DFT results

With an estimate of Ce³⁺'s light (PBEsol ΔSCF and a learned potential's force constants), we obtain for Sr₂CaAl₂N₄ (strontium calcium aluminum nitride) (C2/c, #15) an estimated ΔE_Stokes(Ce³⁺) of 0.29 eV and a predicted full width at half maximum of each of the two Ce³⁺ emission sub-bands at room temperature of 222 meV.